Calculated properties

Hf<sub>2</sub>Zr<sub>2</sub>C<sub>3</sub> (P-1, No. 2)
functional: HSE06
remark: doubtful: it includes the strain energy of another functional's geometry
E<sub>form</sub>: -1.0 eV atom⁻¹

BaAg<sub>2</sub>Al<sub>2</sub> (P4/nmm, No. 129)
functional: HSE06
remark: doubtful: it includes the strain energy of another functional's geometry
E<sub>form</sub>: -0.2 eV atom⁻¹

SrSnCdSb2 (Cmc21)
functional: PET-OMat-S (machine-learned potential)
E<sub>form</sub>: -0.4 eV atom⁻¹

WPt<sub>3</sub> (Pmmn, No. 59)
functional: MS-B86bl
remark: doubtful: it includes the strain energy of another functional's geometry
E<sub>form</sub>: -0.3 eV atom⁻¹

Hg2NbF6 (P-31m)
functional: PBEsol
E<sub>form</sub>: -2.3 eV atom⁻¹

YAgHfS<sub>4</sub> (Imma, No. 74)
functional: r2SCAN
E<sub>form</sub>: -1.7 eV atom⁻¹

Pd<sub>2</sub>CoNi<sub>3</sub>Sn<sub>8</sub> (P1, No. 1)
functional: PBEsol
E<sub>form</sub>: -0.3 eV atom⁻¹

Sc<sub>2</sub>HfZr<sub>2</sub>Co<sub>2</sub> (P1, No. 1)
functional: WC
remark: doubtful: it includes the strain energy of another functional's geometry
E<sub>form</sub>: -0.2 eV atom⁻¹

ZrFePd<sub>4</sub> (F-43m, No. 216)
functional: PBEsol
E<sub>form</sub>: -0.2 eV atom⁻¹

Co<sub>2</sub>Al (Cmmm, No. 65)
functional: r2SCAN
remark: doubtful: it includes the strain energy of another functional's geometry
E<sub>form</sub>: -0.3 eV atom⁻¹

TiNb<sub>3</sub>S<sub>8</sub> (P-3m1, No. 164)
functional: optPBE-vdW
E<sub>form</sub>: -1.3 eV atom⁻¹

Hf<sub>2</sub>Zr<sub>4</sub>Pt<sub>3</sub>AuNi<sub>2</sub>Al<sub>6</sub> (Cm, No. 8)
functional: PBEsol
E<sub>form</sub>: -0.9 eV atom⁻¹

PbHfO<sub>3</sub> (Ima2, No. 46)
functional: PBEsol
E<sub>form</sub>: -2.6 eV atom⁻¹

KTlSe<sub>2</sub> (I4/mcm, No. 140)
functional: HSE06
E<sub>form</sub>: -0.7 eV atom⁻¹

CdHgZn2Se4 (Pm)
functional: LDA
E<sub>form</sub>: -0.5 eV atom⁻¹

Mn<sub>2</sub>CoZn (F-43m, No. 216)
functional: HSE06
remark: doubtful: it includes the strain energy of another functional's geometry
E<sub>form</sub>: 0.4 eV atom⁻¹

SrCuBi (P-6m2, No. 187)
functional: OFR2
remark: doubtful: it includes the strain energy of another functional's geometry
E<sub>form</sub>: -0.6 eV atom⁻¹

La<sub>6</sub>GaSb<sub>2</sub> (P-62m, No. 189)
functional: PBEsol
E<sub>form</sub>: -0.7 eV atom⁻¹

Ca<sub>4</sub>Au<sub>6</sub>In<sub>2</sub>AlGa<sub>7</sub> (I-42m, No. 121)
functional: r2SCAN
E<sub>form</sub>: -0.6 eV atom⁻¹

YbPb (P4/mmm, No. 123)
functional: PET-OMat-S (machine-learned potential)
E<sub>form</sub>: -0.4 eV atom⁻¹
experimental value: formation enthalpy -130 kJ/mol, or -0.6737 eV/atom (300 K, direct synthesis calorimetry)

Pt<sub>2</sub>Co<sub>3</sub>Cu<sub>3</sub> (C222, No. 21)
functional: MACE-MPA-0 (machine-learned potential)
E<sub>form</sub>: 0.0 eV atom⁻¹

FeCo<sub>3</sub>B<sub>4</sub> (Cm, No. 8)
functional: LDA
remark: doubtful: it includes the strain energy of another functional's geometry
E<sub>form</sub>: -0.5 eV atom⁻¹

VPdTe4 (Cm), sheet, 1 layer
functional: PBEsol
remark: doubtful: it includes the strain energy of another functional's geometry
E<sub>form</sub>: -0.2 eV atom⁻¹

BaCo2Ga5 (Immm)
functional: MACE-MPA-0 (machine-learned potential)
E<sub>form</sub>: -0.3 eV atom⁻¹